First-principles data

Within PBEsol, BaCdAl (space group I4/mmm) (on the lattice of BaMgAl) is found to have a lowest q = 0 optical phonon frequency ν$_{opt}$ (minus sign if imaginary) of 61.85 cm-1.
Sr3ZnO4 (space group Cmmm) was studied in MACE-MPA-0 (machine-learned potential), where its lowest q = 0 optical phonon frequency ν$_{opt}$ (minus sign if imaginary) equals -91.67 cm-1.
alpha-quartz germanium dioxide (+3% biaxial strain in the (0001) plane, other dimensions held) was studied in PBEsol, where its lowest q = 0 optical phonon frequency ν$_{opt}$ (minus sign if imaginary) equals 104.8 cm-1, its orientationally averaged electronic relative permittivity ε$_r$,∞ equals 3.107, its isotropically averaged refractive index n(λ → ∞) equals 1.763 and its signed birefringence (n$_ε$ − n$_ω$) equals 0.021. Measurements on unstrained GeO2 (P42/mnm) find an electronic permittivity of 4.1 (in the basal plane). Measurements on unstrained GeO2 (hexagonal, P3121) find a size of the birefringence of 0.04. Measurements on unstrained GeO2 (quartz, P3121) find a refractive index of 1.735.
Within r2SCAN, trigonal CaMoAsO$_6$ (space group No. 149) is found to have a lowest q = 0 optical phonon frequency ν$_{opt}$ (minus sign if imaginary) of 123.4 cm-1.
Within PBEsol, Cs2TiF4Cl2 (space group C2/m) (at 2 GPa) is found to have a lowest q = 0 optical phonon frequency ν$_{opt}$ (minus sign if imaginary) of 40.23 cm-1.
Within r2SCAN, ZrPd2Al (space group Fm-3m) (on the lattice of ZrPd2In) is found to have a lowest q = 0 optical phonon frequency ν$_{opt}$ (minus sign if imaginary) of 35.11 cm-1.
monoclinic Cs$_2$SrPb$_2$Se$_4$ (space group No. 12) (-1.5% biaxial strain in the (001) plane) was studied in PBEsol, where its lowest q = 0 optical phonon frequency ν$_{opt}$ (minus sign if imaginary) equals 28.62 cm-1.
monoclinic C$_2$H$_6$Zn (space group No. 14) (at 1 GPa) was studied in PET-OMat-S+D3(BJ) (machine-learned potential), where its lowest q = 0 optical phonon frequency ν$_{opt}$ (minus sign if imaginary) equals 68.59 cm-1.
orthorhombic Cd$_4$BeSe$_2$Te$_3$ (space group No. 44) was studied in HSE06, where its lowest q = 0 optical phonon frequency ν$_{opt}$ (minus sign if imaginary) equals 31.52 cm-1.
Within PBEsol, rhombohedral Li$_4$ZnN$_2$ (space group No. 166) is found to have a lowest q = 0 optical phonon frequency ν$_{opt}$ (minus sign if imaginary) of 205.1 cm-1, an orientationally averaged electronic relative permittivity ε$_r$,∞ of 5.603, a mean κ$_{lat}$ (T = 300 K) of 6.637 W/m-K, a phonon thermal conductivity perpendicular to the c-axis at room temperature of 5.471 W/m-K, a c-axis κ$_{lat}$ at room temperature of 8.969 W/m-K and an average κ$_L$ at room temperature (isotopically pure) of 6.803 W/m-K.
hexagonal copper aluminum disulfide (CuAlS$_2$) (space group No. 194) (-1.2% uniaxial strain along [11-20]) was studied in r2SCAN, where its lowest q = 0 optical phonon frequency ν$_{opt}$ (minus sign if imaginary) equals 25.91 cm-1, its orientationally averaged electronic relative permittivity ε$_r$,∞ equals 6.308 and its isotropically averaged refractive index n(λ → ∞) equals 2.512. In the lab, unstrained CuAlS2 (chalcopyrite, I-42d) shows a refractive index of 2.4.
Within HSE06, orthorhombic TaNb$_2$Co$_2$Mo (space group No. 65) (on the lattice of TaNb2W2Mo) is found to have a lowest q = 0 optical phonon frequency ν$_{opt}$ (minus sign if imaginary) of 42.06 cm-1.
Within PBEsol, orthorhombic TiNb$_2$TaC$_4$ (space group No. 47) is found to have a lowest q = 0 optical phonon frequency ν$_{opt}$ (minus sign if imaginary) of 143.2 cm-1, an electron-phonon mass enhancement parameter λ of 0.612 and an electronic mean free path at room temperature of 5.361 nm.
monoclinic Ca$_5$NbO$_6$ (space group No. 12) (+2.4% uniaxial strain along [100], other dimensions held) was studied in PBEsol, where its lowest q = 0 optical phonon frequency ν$_{opt}$ (minus sign if imaginary) equals 164.7 cm-1.
Within PET-OMat-S+D3(BJ) (machine-learned potential), rhombohedral Zn$_2$Pb$_2$SnS$_5$ (space group No. 160) is found to have a lowest q = 0 optical phonon frequency ν$_{opt}$ (minus sign if imaginary) of -27.98 cm-1.
Within LDA, tetragonal ordered ZnSn$_{0.5}$Si$_{0.5}$As$_2$ (space group No. 121) (at 1 GPa) is found to have a lowest q = 0 optical phonon frequency ν$_{opt}$ (minus sign if imaginary) of 63.06 cm-1.